Simulation summary

Within DFT (PBEsol), Ca4N2BrI (R-3m) is found to have a mean atomic volume of 21.0 Å3/atom.
Lu$_{2}$NBi (P4/nmm, No. 129) was studied in SOGGA, where its mean atomic volume equals 21.0 Å3/atom.
Co$_{2}$MoW$_{2}$Si$_{4}$ (P3m1, No. 156) was studied in HSE06 hybrid DFT, where its mean atomic volume equals 14.6 Å3/atom.
Al$_{2}$PAs (Pmn2$_{1}$, No. 31) (uniaxially strained by -1.2% along [010]) was studied in GFN1-xTB (tight binding), where its mean atomic volume equals 21.3 Å3/atom.
Within MACE-MPA-0 (machine-learned potential), Cu$_{7}$V (Fm$\bar{3}$m, No. 225) is found to have a mean atomic volume of 12.6 Å3/atom.
Ga$_{2}$ZnS$_{2}$TeSe (P1, No. 1) (uniaxially strained by +0.8% along [001]) was studied in r2SCAN meta-GGA, where its mean atomic volume equals 24.3 Å3/atom.
M'-type yttrium tantalate was studied in r2SCAN meta-GGA, where its mean atomic volume equals 12.3 Å3/atom. As measured, YTaO4 (P2/c) has a volume of 12.22 Å³/atom (diffraction).
Within rSCAN, cesium auride (Pm$\bar{3}$m, No. 221) (at a pressure of 4 GPa) is found to have a mean atomic volume of 32.8 Å3/atom. Experiment gives CsAu (Pm-3m) at ambient pressure a volume of 38.71 Å³/atom (diffraction).
FeLuSi (I4/mmm, No. 139) was studied in r2SCAN meta-GGA (remark: doubtful: it relaxed to a cell whose proportions differ from the given one's by over 8%), where its mean atomic volume equals 17.1 Å3/atom.
Within PET-OMat-S (machine-learned potential), Sn$_{7}$Pd$_{3}$ (Im$\bar{3}$m, No. 229) is found to have a mean atomic volume of 23.3 Å3/atom.
Within HSE06 hybrid DFT, PtIrBaO$_{6}$ (P312, No. 149) (biaxially strained by -0.5% in the (0001) plane) is found to have a mean atomic volume of 15.2 Å3/atom.
La$_{2}$Ru$_{2}$CPb$_{2}$ (C2/m, No. 12) (at a pressure of 0.5 GPa) was studied in r2SCAN meta-GGA, where its mean atomic volume equals 23.0 Å3/atom.
TcRb$_{2}$CsO$_{4}$ (I$\bar{4}$, No. 82) was studied in DFT-LDA (remark: doubtful: it relaxed to a cell whose proportions differ from the given one's by over 8%), where its mean atomic volume equals 20.3 Å3/atom.
IrMnSrAs$_{2}$ (F222, No. 22) was studied in DFT (PBEsol), where its mean atomic volume equals 19.2 Å3/atom.
Al$_{2}$Fe$_{7}$ (P$\bar{3}$m1, No. 164) (at a pressure of 2.5 GPa) was studied in MEAM (force field), where its mean atomic volume equals 11.8 Å3/atom.
Sc3Ga (I4/mmm) was studied in r2SCAN meta-GGA, where its mean atomic volume equals 21.2 Å3/atom.
Within r2SCAN meta-GGA, Pd$_{5}$Re$_{3}$ (Cmmm, No. 65) is found to have a mean atomic volume of 14.7 Å3/atom.
GaZn$_{2}$Cu$_{5}$ (I4/mmm, No. 139) (uniaxially strained by +3.6% along [110]) was studied in MACE-MPA-0 (machine-learned potential), where its mean atomic volume equals 12.9 Å3/atom.
Within SevenNet-0 (machine-learned potential), VNbN$_{2}$ (Pmm2, No. 25) (uniaxially strained by +1% along [010]) is found to have a mean atomic volume of 10.2 Å3/atom.
Cs2Lu2Bi2S (I4/mmm) (+0.8% uniaxial strain along [100]) was studied in PET-OMat-S (machine-learned potential), where its mean atomic volume equals 38.8 Å3/atom.
BiBa$_{4}$Te$_{2}$Br (I4/mmm, No. 139) was studied in HSE06 hybrid DFT, where its mean atomic volume equals 43.5 Å3/atom.
Within HSE06 hybrid DFT, TiCu5 (F-43m) (+1% uniaxial strain along [110]) is found to have a mean atomic volume of 12.9 Å3/atom.
C4N5S3 (P-1) (at 6 GPa) was studied in HSE06+D3(BJ), where its mean atomic volume equals 11.1 Å3/atom. Experimentally, C4N5S3 (P-1) at ambient pressure has a volume of 13.91 Å³/atom (293 K, diffraction).
Within PET-OMat-S (machine-learned potential), Ga$_{2}$ZnPtBa (I$\bar{4}$m2, No. 119) is found to have a mean atomic volume of 22.5 Å3/atom.
Sn$_{3}$P$_{4}$ (P$\bar{4}$3m, No. 215) (at a pressure of 2 GPa) was studied in r2SCAN meta-GGA, where its mean atomic volume equals 24.3 Å3/atom.
Within SG4, CuPtRhTi (Pmmm, No. 47) (at a pressure of 6 GPa) is found to have a mean atomic volume of 13.3 Å3/atom.
Within DFT (PBEsol), AuLaCaSSe$_{2}$ (Cmcm, No. 63) (at a pressure of 6 GPa) is found to have a mean atomic volume of 21.9 Å3/atom.
Ni$_{2}$Pt (P$\bar{3}$m1, No. 164) was studied in EAM (force field), where its mean atomic volume equals 12.0 Å3/atom.
Within DFT (PBEsol), MgLa2MoO6 (R-3) is found to have a mean atomic volume of 12.3 Å3/atom.
Within DFT-LDA, C$_{2}$H$_{6}$Cd (P2$_{1}$/c, No. 14) (at a pressure of 6 GPa) is found to have a mean atomic volume of 7.3 Å3/atom. In the lab, C2H6Cd (P21/c) at ambient pressure shows a volume of 11.16 Å³/atom (150 K, diffraction).
Within r²SCAN+D3(BJ), delafossite CuScO2 (R-3m) is found to have a mean atomic volume of 12.6 Å3/atom. Experiment gives CuScO2 (R-3m) a volume of 12.75 Å³/atom (diffraction).
Bi$_{4}$CuPd$_{3}$Sr$_{2}$ (P$\bar{4}$m2, No. 115) was studied in PET-MAD-S 1.6 (machine-learned potential), where its mean atomic volume equals 25.3 Å3/atom.